Simulation summary

crystal	space group	case	method	remark	result	measured
monoclinic ordered TiSi₀.₆₂₅Ge₀.₃₇₅	Cm, monoclinic	under an applied pressure of 8 GPa	revTPSS	-	volume 14.3 Å³ per atom	-
calcite-type ZnCO₃	-	uniaxial strain ∥ [0001]: -2.4%	DFT-PBEsol	-	theoretical lowest direct bandgap 4.598 eV	-
rhombohedral NiW	R3̄m, rhombohedral	-	EAM (force field)	-	volume 14.4 Å³ per atom	-
tetragonal SrBaOTe	P4/mmm, tetragonal	-	MACE-MPA-0+D3(BJ) (machine-learned potential)	-	formation enthalpy -1.83 eV/atom	-
CdTe	P3m1	-	RPBE+D3	-	theoretical E_gap 0.73 eV	CdTe (sphalerite, F-43m): band gap 1.5 eV (at Γ)
Pb2NiMoO6	Fm-3m	-	PET-OMat-S (machine-learned potential)	-	longitudinal acoustic velocity (polycrystalline average) 5.000 km/s; transverse wave speed c_T in a polycrystalline solid 2.572 km/s; elastic Debye temperature θ_D 366.4 K	-
trigonal Ni₃PdSi₂	P3̄m1, trigonal	-	DFT-PBE	-	crystallographic density D_x 7.876 g cm⁻³; average distance from each atom to its closest neighbor 2.389 angstrom; lattice parameter a 3.947 angstrom; lattice constant c 5.291 angstrom; average of the 14 shortest interatomic distances from the Pd site 2.686 angstrom	-
cubic TiNi₄SiO₈	F4̄3m, cubic	-	DFT (r2SCAN)	-	net magnetic moment μ 0.57 μ_B/atom	-
lonsdaleite Ge	-	sheared by +1.2% between the [112̄0] and [0001] axes	PET-MAD-S 1.6 (machine-learned potential)	without LO-TO splitting	maximum zone-center phonon frequency (no LO-TO splitting) 290 1/cm	unstrained Ge (4-layer polytype, P63/mmc): highest zone-centre phonon 299 cm⁻¹ (powder, Raman)
langasite-type Ba₃Ga₃Si₂NbO₁₄	-	sheared by +3.6% between the [11̄00] and [0001] axes	DFT-PBEsol	-	average distance from each atom to its closest neighbor 1.858 angstrom; shortest Si–neighbor distance in the first coordination shell 1.606 angstrom; longest Si bond length in the first coordination shell 1.660 angstrom	-
Hf4S7Se	P3m1	-2.25% biaxial strain in the (0001) plane, other dimensions held	PBE+D3(BJ)	-	softest optical mode frequency at q = 0 (negative if unstable) 61.21 1/cm	-
rutile GeO₂	-	under an applied pressure of 9 GPa	TPSS	-	theoretical lowest direct bandgap 1.709 eV	GeO2 (rutile, P42/mnm) at ambient pressure: band gap 4.68 eV
trigonal ordered Mo₀.₅W₀.₅S₀.₅Se₁.₅	P3m1, trigonal	-	rev-vdW-DF2	-	formation enthalpy -0.70 eV/atom	-
spinel CdCr2O4	Fd-3m	spins ferromagnetic	hybrid DFT (HSE06)	-	maximum site-projected spin moment 2.917 Bohr magnetons	-
monoclinic ordered Ge₀.₄Si₀.₆O₂	C2, monoclinic	(001)-plane biaxial strain: +1%	PBEsol+D3	-	theoretical E_gap 4.44 eV	-
BiScO3	Pnma	-1.5% uniaxial strain along [100]	DFT-PBEsol	-	volume 12.9 Å³ per atom	unstrained BiScO3 (C2): volume 13.73 Å³/atom (diffraction)
monoclinic Pb₃CoBa₅O₁₂	Cm, monoclinic	-	PBE+U	-	lattice parameter a 10.79 angstrom; cell parameter along the b axis 18.52 angstrom; lattice constant c 3.744 angstrom; lattice parameter β (conventional cell) 90.10 degrees	-
trigonal ordered Si₀.₅Ge₀.₅	P3m1, trigonal	-	DFT-PBEsol	-	lattice parameter a 3.923 angstrom; lattice constant c 12.86 angstrom; crystallographic density D_x 3.905 g cm⁻³; average distance from each atom to its closest neighbor 2.385 angstrom; shortest Ge–neighbor distance in the first coordination shell 2.402 angstrom; longest Ge bond length in the first coordination shell 2.469 angstrom	-
defect chalcopyrite Ga₂CdSe₄	-	(001)-plane biaxial strain: +4.5%	DFT (r2SCAN)	-	theoretical E_gap 1.70 eV	unstrained Ga2CdSe4 (I-4): band gap 2.47 eV (powder, 295 K, diffuse reflectance)
NbW2Mo2	Fmm2	-0.75% biaxial strain in the (001) plane	DFT-PBE	-	theoretical E_gap 0.00 eV	-
trigonal In₂GaP₂Bi	P3m1, trigonal	biaxially strained by -1.5% in the (0001) plane, cell otherwise fixed	DFT (r2SCAN)	-	average distance from each atom to its closest neighbor 2.502 angstrom; shortest In–neighbor distance in the first coordination shell 2.555 angstrom; longest In bond length in the first coordination shell 2.889 angstrom	-
HfWN2	P4/mmm	-	DFT-PBEsol	-	lattice parameter a 3.112 angstrom; lattice constant c 4.409 angstrom; crystallographic density D_x 15.18 g cm⁻³; average distance from each atom to its closest neighbor 2.201 angstrom	-
cubic InBr	Pm3̄m, cubic	-	DFT-PBE	-	theoretical E_gap 1.09 eV	InBr (Cmcm): band gap 2.13 eV (an indirect exciton gap, at 2 K, by wavelength-modulated absorption, on a single crystal)
cubic KCsTeCl₆	F4̄3m, cubic	-	DFT-PBEsol	-	theoretical lowest direct bandgap 2.803 eV	-
Lu3Ni2Ge2	Pbcm	-	DFT-PBE	-	net magnetic moment μ 0.00 μ_B/atom	-
trigonal Al₅BN₆	P3m1, trigonal	under an applied pressure of 2.5 GPa	DFT-PBEsol	-	average electron effective mass 0.36 mₑ	-
WO3	P4/nmm	at 8 GPa	DFT-PBE	-	theoretical E_gap 0.50 eV	WO3 (phase not stated) at ambient pressure: band gap 2.8 eV (orthorhombic)
trigonal Zn₅MgSe₃Te₃	P3m1, trigonal	-	DFT-PBEsol	-	lattice parameter a 4.170 angstrom; lattice constant c 20.57 angstrom; crystallographic density D_x 5.204 g cm⁻³; average distance from each atom to its closest neighbor 2.501 angstrom; shortest Se–neighbor distance in the first coordination shell 2.438 angstrom; longest Se bond length in the first coordination shell 2.553 angstrom	-
monoclinic Ge₂As₂STe₄	Cm, monoclinic	-	DFT-PBEsol	-	volume 26.2 Å³ per atom	-
trigonal ordered CdSe₀.₇₅Te₀.₂₅	P3m1, trigonal	-	DFT-PBEsol	-	bulk modulus B 48 GPa	-
RuNiGe	P63/mmc	-	DFT-PBEsol	-	electronic DOS in a window of about ±0.2 eV centered on the Fermi energy 0.832 states/eV per atom	-
hexagonal Ru₃YSi₂	P6/mmm, hexagonal	(101̄0)-plane biaxial strain: +3%	DFT-PBEsol	-	volume 16.2 Å³ per atom	-